DFT results

Task: estimate the DFT-PBEsol result for strontium-site calcium in CuPdSr2As2 (P-6m2, no. 187) (on 1 of 8 sublattice sites) (remark: doubtful).
Answer: density of states within about 0.4 eV of the Fermi level 0.268 states/eV per atom

Q: What does DFT-r2SCAN give for a neutral Co-on-Ni antisite (site 1 of 3) in Co3Ni5 (P2/m) (32-atom cell)?
A: The mean outward shift of the defect site's first shell of neighbours is 0.001 Å and the largest shift of a host atom is 0.019 Å.

Task: estimate the HSEsol+SOC result for the (100) surface of IrLa3 (Pnma, no. 62) (11.0 Å slab).
Answer: theoretical band gap 0.00 eV

Q: What does DFT-PBEsol give for BaZnAl2 (R-3m)?
A: The density of states within about 0.2 eV of the Fermi level is 0.622 states/eV per atom, the mean Fermi velocity is 4.836 10⁵ m/s, the shear modulus (Hill average) is 27.17 GPa, the Young's modulus (Hill average) is 67.22 GPa, the elastic constant C11 is 92.33 GPa and the elastic constant C12 is 24.30 GPa.

Q: What does DFT-PBEsol give for the (110) surface of Al3Ni2Mn (P4/mmm, no. 123) (7.9 Å slab)?
A: The magnetic moment is 0.45 μB per atom.

Task: estimate the r2SCAN+rVV10 result for manganese-site sodium in hexagonal Mn3Ge (P6_3/mmc, no. 194) (on 1 of 18 sublattice sites).
Answer: density of states within about 0.4 eV of the Fermi level 0.697 states/eV per atom, spin polarisation near the Fermi level -36.47 %, net spin moment of the cell 61.33 μB and largest spin moment on one atom 3.812 μB

Q: What does HISS give for the (10-10) surface of PdCo3 (P6_3/mmc, no. 194) (8.9 Å slab) (remark: doubtful: it includes the strain energy of another functional's geometry)?
A: The surface energy is 0.85 J/m².

Q: What does DFT-r2SCAN give for Cl substituting for C (site 3 of 4) in 8H-SiC (P63mc) (3.12% Cl)?
A: The lattice constant a is 3.098 Å and the lattice constant c is 20.26 Å.

Q: What does DFT-HSE06 give for Sn2BaTe3 (P-1, no. 2)?
A: The theoretical band gap is 1.02 eV.

Q: What does HSE12s give for Ni6Ge2Si (P-62m)?
A: The density of states within about 0.2 eV of the Fermi level is 0.231 states/eV per atom.

Q: What does DFT-r2SCAN give for the (110) surface of GaCoRhNb (F-43m, no. 216) (8.6 Å slab) (remark: doubtful)?
A: The work function is 4.51 eV.

Measurements on bulk BaSnO3 (cubic perovskite, Pm-3m) find a smallest direct gap of 3.1 eV (single crystal, optical transmission).
Q: What does DFT-HSE06 give for the (001) surface of barium metastannate (C2/c, no. 15) (11.0 Å slab)?
A: The theoretical smallest direct gap is 3.398 eV.

Q: What does vdW-DF2 give for RuTiBa2O6 (Cmmm, no. 65)?
A: The density of states within about 0.4 eV of the Fermi level is 0.344 states/eV per atom, the spin polarisation near the Fermi level is 2.92 % and the largest spin moment on one atom is 0.638 μB.

Q: What does DFT-r2SCAN give for tungsten-site molybdenum in bismuth tungsten oxide (Aea2, no. 41) (on 1 of 4 sublattice sites)?
A: The theoretical widest gap near the Fermi level is 2.435 eV and the theoretical gap between filled and empty levels is 2.435 eV.

Q: What does DFT-r2SCAN give for the (100) surface of copper(II) tantalate (P-1, no. 2) (10.9 Å slab) (remark: not the ground state)?
A: The magnetic moment is 0.11 μB per atom.

Q: What does mBEEF give for Sc2ZrNi4Si4 (Immm)?
A: The density of states within about 0.4 eV of the Fermi level is 0.493 states/eV per atom.